Benchmark for Li3Zr4F19 (P-1)

Volume
- calculated, r²SCAN: 13.21 Å³/atom
- expt.: 13.19 Å³/atom (294 K, diffraction)